Computed values

compound; space group; case; theory; computed bandgap energy [eV]; experiment
Mo8N5; Cmmm; -; optB86b-vdW; 0.00; -
K2BaMgP2O8; P-3m1; -1.5% biaxial strain in the (0001) plane, other dimensions held; DFT (r2SCAN); 6.50; -
ordered Ga₀.₂₅Al₀.₇₅N; Cm; -; DFT (PBE); 3.51; Ga0.25Al0.75N (alloy, wurtzite, P63mc): band gap 5.25 eV (film, 300 K, deep-UV photoluminescence)
GeSiO4; Cm; -2% biaxial strain in the (100) plane; HSE06@PBE; 6.03; -
ordered W₀.₅Mo₀.₅S₂; -; isolated sheet; hybrid DFT (HSE06); 2.21; -
InAgKCsCl₆; P4/nmm; -; HSE06@PBE; 2.23; -
NiGe2; Cmce; +1% biaxial strain in the (001) plane; vdW-DF-cx; 0.00; -
Cd₅Cu₅Sr₂; P6̄m2; -; AM05; 0.00; -